- Si2CGe [P3m1, trigonal]: RPBE electronic DOS in a window of about ±0.4 eV centered on the Fermi energy 0.228 states/eV per atom
- L10 AgAu: PBE+D3(BJ) electronic DOS in a window of about ±0.4 eV centered on the Fermi energy 0.264 states/eV per atom, direction-averaged ω_p 8.450 eV, in-plane Drude plasma frequency 8.505 eV, bare c-axis plasma frequency ω_p,c 8.339 eV, directionally averaged resistivity–mean free path product 9.259 10⁻¹⁶ Ω m², in-plane ρλ product 8.954 10⁻¹⁶ Ω m²; vs observed: Au0.5Ag0.5 (alloy, Fm-3m): plasma energy = 9.02 eV (film, Drude term of a Drude plus two-critical-point model)
- PtSeTe [Cm, monoclinic], Sb at the Te position (site 1 of 3), 1 in 9: LDA electronic DOS in a window of about ±0.4 eV centered on the Fermi energy 0.341 states/eV per atom
- NbW2MoSe8 [Pmm2, orthorhombic]: r2SCAN electronic DOS in a window of about ±0.4 eV centered on the Fermi energy 0.244 states/eV per atom
- Cu [Fm-3m]: PBE electronic DOS in a window of about ±0.4 eV centered on the Fermi energy 0.285 states/eV per atom
- MnVO4 [Cmmm]: PBE+U electronic DOS in a window of about ±0.4 eV centered on the Fermi energy 0.230 states/eV per atom, spin polarisation in the vicinity of the Fermi level 99.97 %, largest atomic spin magnetic moment 3.225 μB
- CdGe2SiTe5 [P3m1, trigonal], Al at the Cd position, 1 in 4: rev-vdW-DF2 electronic DOS in a window of about ±0.4 eV centered on the Fermi energy 0.478 states/eV per atom
- SnNbS4 [P3m1, trigonal], In at the Nb position, 1 in 4: LDA electronic DOS in a window of about ±0.4 eV centered on the Fermi energy 0.246 states/eV per atom
- silver [C2/m, monoclinic], Pt substitutional, 12.5% Pt: revTPSS electronic DOS in a window of about ±0.4 eV centered on the Fermi energy 0.264 states/eV per atom
- TiHfCN [R3m, rhombohedral], neutral vacant Hf site, 28-atom cell: PBEsol electronic DOS in a window of about ±0.4 eV centered on the Fermi energy 0.196 states/eV per atom
- LiCo6P4 [P-6m2, hexagonal], Te at the P position (9-fold site), 12.5% Te: r2SCAN electronic DOS in a window of about ±0.4 eV centered on the Fermi energy 0.586 states/eV per atom
- chromium disilicide [I4/mmm, tetragonal], Re at the Cr position, 1 in 9: r2SCAN electronic DOS in a window of about ±0.4 eV centered on the Fermi energy 0.124 states/eV per atom
- TiTaAl6 [P4/mmm], neutral Al vacancy (next to 8 Al and 4 Ta), 32-atom cell: TPSS electronic DOS in a window of about ±0.4 eV centered on the Fermi energy 0.433 states/eV per atom
- Sc4Fe3CoRh4 [P2/m, monoclinic]: LDA electronic DOS in a window of about ±0.4 eV centered on the Fermi energy 0.950 states/eV per atom, spin polarisation in the vicinity of the Fermi level -17.24 %, largest atomic spin magnetic moment 2.231 μB
- Hf2ZrNbN4 [Cmmm, orthorhombic]: r2SCAN electronic DOS in a window of about ±0.4 eV centered on the Fermi energy 0.341 states/eV per atom
- rock salt hafnium nitride, Nb at the Hf position, 1 in 27: PBE electronic DOS in a window of about ±0.4 eV centered on the Fermi energy 0.299 states/eV per atom
- RbLi2Au3 [P-3m1]: PBEsol electronic DOS in a window of about ±0.4 eV centered on the Fermi energy 0.255 states/eV per atom
- Fe2PtNi [Cmmm, orthorhombic]: PBE electronic DOS in a window of about ±0.4 eV centered on the Fermi energy 0.765 states/eV per atom, spin polarisation in the vicinity of the Fermi level -46.45 %, largest atomic spin magnetic moment 2.754 μB
- Ti2Al5 [R-3m]: PBE electronic DOS in a window of about ±0.4 eV centered on the Fermi energy 0.662 states/eV per atom
- NbMo3S8 [P-6m2]: PBE+D3(BJ) electronic DOS in a window of about ±0.4 eV centered on the Fermi energy 0.188 states/eV per atom
- Pt2Co3Ni3 [C2/m, monoclinic]: r2SCAN electronic DOS in a window of about ±0.4 eV centered on the Fermi energy 0.896 states/eV per atom, spin polarisation in the vicinity of the Fermi level -68.82 %, largest atomic spin magnetic moment 1.976 μB
- ScS [Immm], Zr substituting for Sc, under -0.75% of biaxial strain in the (110) plane, 12.5% Zr: PBEsol electronic DOS in a window of about ±0.4 eV centered on the Fermi energy 0.505 states/eV per atom
- TiV3Co2Pd2Si4 [Pm, monoclinic]: LDA electronic DOS in a window of about ±0.4 eV centered on the Fermi energy 0.711 states/eV per atom
- hcp Al [P63/mmc]: WC electronic DOS in a window of about ±0.4 eV centered on the Fermi energy 0.407 states/eV per atom
- VPt2Si3 [Pmc2_1, orthorhombic], neutral Pt on the vanadium site, 24-atom cell: r2SCAN electronic DOS in a window of about ±0.4 eV centered on the Fermi energy 0.267 states/eV per atom
- hcp hafnium [P6_3/mmc, hexagonal]: PBE electronic DOS in a window of about ±0.4 eV centered on the Fermi energy 0.824 states/eV per atom
- ZnAg3 [P6_3/mmc, hexagonal], neutral Ag on the Zn site, 24-atom cell: r2SCAN (remark: doubtful) electronic DOS in a window of about ±0.4 eV centered on the Fermi energy 0.249 states/eV per atom
- HfZr4N5 [R-3m, rhombohedral], O at the N position (site 3 of 3), 6.67% O: optB88-vdW electronic DOS in a window of about ±0.4 eV centered on the Fermi energy 0.339 states/eV per atom
- Be3La2As4 [P-6m2, hexagonal]: rSCAN electronic DOS in a window of about ±0.4 eV centered on the Fermi energy 0.176 states/eV per atom
- WMo3N4 [P-3m1, trigonal]: PBE electronic DOS in a window of about ±0.4 eV centered on the Fermi energy 0.413 states/eV per atom
- (010)-oriented MnP-type platinum monogermanide surface, 7.4 Å film: SCAN electronic DOS in a window of about ±0.4 eV centered on the Fermi energy 0.438 states/eV per atom
- ZrTiSi4 [Amm2, orthorhombic], neutral vacant Si site (site 4 of 4), 30-atom cell: revPBE electronic DOS in a window of about ±0.4 eV centered on the Fermi energy 0.298 states/eV per atom